MnAl2O5 in Cmcm
functional: HSE06
Young's modulus E from the HSE06 hybrid functional: 309 GPa
shear modulus calculated with the HSE06 hybrid functional: 123 GPa
B (HSE06): 212 GPa
maximum Young's modulus E_max: 366 GPa

NiVO2 in R-3m
functional: HSE06
Young's modulus E from the HSE06 hybrid functional: 269 GPa
shear modulus calculated with the HSE06 hybrid functional: 105 GPa
bulk modulus: 200 GPa

HfTa2SiB2O12 in I41md
functional: HSE06
Young's modulus E from the HSE06 hybrid functional: 357 GPa
shear modulus calculated with the HSE06 hybrid functional: 139 GPa
bulk modulus: 270 GPa

VSi2O6 in C2/c
functional: HSE06
Young's modulus E from the HSE06 hybrid functional: 187 GPa
shear elastic modulus: 75.2 GPa
B (HSE06): 120 GPa

La2WO6 in Pmn21
functional: HSE06
Young's modulus E from the HSE06 hybrid functional: 136 GPa
shear modulus calculated with the HSE06 hybrid functional: 51 GPa
B (HSE06): 130 GPa
specific Young's modulus: 19.8 GPa cm³/g

Lu2Cr7N9 in R-3
functional: HSE06
Young's modulus E from the HSE06 hybrid functional: 448 GPa
shear elastic modulus: 187.3 GPa
B (HSE06): 246 GPa

MnAlTaO6 in P42nm
functional: HSE06
Young's modulus E from the HSE06 hybrid functional: 351 GPa
shear modulus calculated with the HSE06 hybrid functional: 139 GPa
B (HSE06): 246 GPa
specific Young's modulus: 52.3 GPa cm³/g

NiAlBO4 in Pnma
functional: HSE06
Young's modulus E from the HSE06 hybrid functional: 307 GPa
shear elastic modulus: 123.4 GPa
B (HSE06): 201 GPa

BiPuO4 in R-3m
functional: HSE06
Young's modulus E from the HSE06 hybrid functional: 173 GPa
shear modulus calculated with the HSE06 hybrid functional: 64 GPa
B (HSE06): 189 GPa
Z_ac: 54.6 MRayl

α-PbO2-type GeO2 in Pbcn
functional: HSE06
Young's modulus E from the HSE06 hybrid functional: 378 GPa
shear modulus calculated with the HSE06 hybrid functional: 149 GPa
bulk modulus: 267 GPa
experimental value: bulk modulus = 256 GPa (powder, diamond-anvil X-ray diffraction); GeO2 (amorphous): Young's modulus = 43 GPa; GeO2 (amorphous, vitreous): shear modulus = 18.1 GPa (298 K)

ScIn5Al6O18 in Pmc21
functional: HSE06
Young's modulus E from the HSE06 hybrid functional: 302 GPa
shear modulus calculated with the HSE06 hybrid functional: 119 GPa
bulk modulus: 222 GPa

V2SiO6 in P42/mnm
functional: HSE06
Young's modulus E from the HSE06 hybrid functional: 416 GPa
shear elastic modulus: 164.9 GPa
B (HSE06): 288 GPa